* germanium(IV) sulfide (GeS2), indium replacing germanium in a sheet, 25% In: DFT (PBE) work function φ 6.08 eV
* ordered Nb0.5Ta0.5Mo (Fm-3m), (110) facet, 4.5 Å film: DFT (PBE) work function φ 4.45 eV
* intermetallic CoPt (P2/m), (001) facet, 6.5 Å film: DFT (PBEsol) work function φ 5.44 eV
* Ag2InN2I (I-4m2), (100) facet, 6.4 Å film: DFT (PBEsol) work function φ 4.92 eV
* ZnAsS (Pnma), (010) facet, 5.5 Å film: r2SCAN meta-GGA work function φ 5.01 eV
* intermetallic Pt3Hg (Pm-3m), (111) facet, 6.9 Å film: optB88-vdW work function φ 5.42 eV
* 1T-vanadium(IV) telluride (P-3m1), two-dimensional (2D) nanosheet, 2 layers: PBE+D3(BJ) work function φ 4.57 eV; vs experiment: VTe2 (P-3m1): work function 4.7 eV (film, 1 layer, (001) face, 300 K, synchrotron photoemission)
* Zr2CSe (R-3m), (11-20) surface, 5.2 Å film: DFT (PBEsol) work function φ 3.76 eV
* hafnium titanium selenide (HfTi2Se6), two-dimensional (2D) nanosheet: DFT (PBEsol) work function φ 5.35 eV
* hafnium cobalt nickel silicide (HfCoNiSi2) (I-4m2), (100) facet, 7.4 Å film: DFT (PBEsol) work function φ 4.50 eV
* NbWGe2Si2, thin (100)-oriented layer, about 12 Å thick (on the ordered crystal's own axes), with Pt for the outermost Ge: DFT (PBEsol) work function φ 4.86 eV
* intermetallic MnFeNi (I4mm), (100) facet, 6.1 Å film: DFT (PBEsol) (remark: doubtful) work function φ 4.26 eV
* marcasite FeTe2 (Pnnm), (010) surface, 9.4 Å film: DFT-LDA (remark: doubtful) work function φ 4.98 eV
* monoclinic trinickel tetraselenide, (110) facet, 3.5 Å film: DFT (PBEsol) work function φ 4.90 eV
* marcasite-type ruthenium diantimonide, (100) facet, 9.0 Å film: revPBE work function φ 4.52 eV
* hcp hafnium metal (P63/mmc), (10-10) facet, 5.5 Å film: DFT (PBEsol) work function φ 4.04 eV; vs experiment: Hf (hcp, P63/mmc): work function 3.9 eV (photoemission)
* L10 FePt (P4/mmm), (110) surface, 9.5 Å film: DFT (PBEsol) work function φ 5.02 eV
* tungsten molybdenum silicide (W2MoSi6) (C222), (001) facet, 6.6 Å film: DFT (PBEsol) work function φ 4.35 eV
* PbGeCTe (P3m1), two-dimensional (2D) nanosheet, 3 layers: DFT (PBE) (remark: doubtful) work function φ 4.12 eV
* half-Heusler LuNiSb (F-43m), (110) surface, 8.7 Å film: optB88-vdW work function φ 3.73 eV
* lithium molybdenum carbide (LiMoC2) (R-3m), (11-20) facet, 9.2 Å film: DFT (PBEsol) work function φ 4.60 eV
* osmium ruthenium arsenide (OsRuAs4) (P2/m), (110) facet, 10.6 Å film: DFT-LDA work function φ 5.14 eV
* cobalt bismuth selenide (CoBi2Se4) (R-3m), two-dimensional (2D) nanosheet, 1 layer: rev-vdW-DF2 work function φ 4.77 eV
* magnesium platinum silicide (Mg2PtSi), thin (10-10)-oriented layer, about 7 Å thick (on the ordered crystal's own axes): DFT (PBEsol) work function φ 3.71 eV
* AlSb, (100) film, about 14 Å thick, with Bi for the outermost Sb: DFT (PBE) work function φ 4.01 eV
* Ti4Al2CN (P-3m1), (10-10) facet, 7.9 Å film: DFT (PBE) work function φ 3.90 eV
* CoNiGeSi (Pmc21), (010) facet, 11.6 Å film: RPBE work function φ 4.12 eV
* rubidium nickel iron arsenide (RbNiFeAs2) (I-4m2), (100) facet, 7.6 Å film: DFT-LDA (remark: doubtful) work function φ 3.93 eV
* tantalum(V) oxide (Ta2O5), thin (010)-oriented layer, about 13 Å thick, with S for the outermost O: DFT (PBE) work function φ 4.26 eV
* 4H-niobium(IV) selenide, two-dimensional (2D) nanosheet, 5 layers: DFT (PBEsol) work function φ 5.65 eV; vs experiment: NbSe2 (P63/mmc): work function 5.9 eV
* Ti2SiGe (C2/m), (100) surface, 4.4 Å film: DFT (PBE) work function φ 3.63 eV
* MoGeSi (I4mm), (110) facet, 6.9 Å film: PBE+D2 work function φ 4.19 eV